MgScTiCSn (space group Pmmm), uniaxial [010] strain of +2.25%, laterally clamped by HSE06 → calculated electronic band gap 0.00 eV
MgSeO4 (space group I-4) by HSEsol → calculated electronic band gap 6.34 eV
LuH2Cl (space group R-3m) by HSE06+D3(BJ) → calculated electronic band gap 2.36 eV
PbSn2S3 (space group Immm) by HLE17 → calculated electronic band gap 0.57 eV
Ta3S2 (space group I4/mmm) by HSE12s → calculated electronic band gap 0.00 eV
Sn2PtS4Se2 (space group C2/m) by evGW@r2SCAN → calculated electronic band gap 1.53 eV
YTlSe2 (space group P6_3/mmc) by DD-RSH-CAM → calculated electronic band gap 1.94 eV
AuC2N3 (space group Cmcm) by HSE06+D3 → calculated electronic band gap 3.66 eV
Ga2AlP2Sb (space group P3m1), at a pressure of 1.5 GPa by PBEsol+D3 → calculated electronic band gap 0.00 eV
MgSnSe2 (space group R-3m) by HSE06 → calculated electronic band gap 0.71 eV
AuAgCuZn (space group F-43m) by r2SCAN → calculated electronic band gap 0.00 eV
Ti2PtLiIn2 (space group P-6m2), at the lattice parameters of Ti2PtPdIn2 by rSCAN → calculated electronic band gap 0.00 eV
α-PbO (space group P4/nmm), +3% uniaxial strain along [001] by DD-PBE0 → calculated electronic band gap 2.09 eV; vs measured: unstrained PbO (litharge (α, tetragonal), P4/nmm): band gap = 1.9 eV
4H-SnS2 (space group P63mc) by LMBJ → calculated electronic band gap 2.14 eV; vs measured: band gap = 2.22 eV (4-layer polytype, optical absorption)
Hf2TaAlC4 (space group Pmmm) by HSE06 → calculated electronic band gap 0.00 eV
ZrSi2C3 (space group Imm2), uniaxial strain ∥ [010]: -1.5% by HSE06 → calculated electronic band gap 1.18 eV
HfSi5C6 (space group R3), (0001) in-plane biaxial strain of -3% by evGW@r2SCAN → calculated electronic band gap 2.41 eV
TiSiS4 (space group I41/amd) by r2SCAN0 → calculated electronic band gap 2.55 eV
Ru5Ge (space group P2/m), uniaxial [010] strain of +2%, laterally clamped by HISS → calculated electronic band gap 0.00 eV
Mg5ZnO6 (space group P-6m2) by DD-r2SCANH → calculated electronic band gap 6.01 eV
Ti3SSe5 (space group P3m1) by HSE06+D3(BJ) → calculated electronic band gap 0.00 eV
Ga4Bi3Sb (space group P-43m) by HSE06 → calculated electronic band gap 0.00 eV
C2Si3 (space group C2/m) by HSE06 → calculated electronic band gap 0.00 eV
Nb2VMn3Al6 (space group Imm2) by HSE06 → calculated electronic band gap 0.50 eV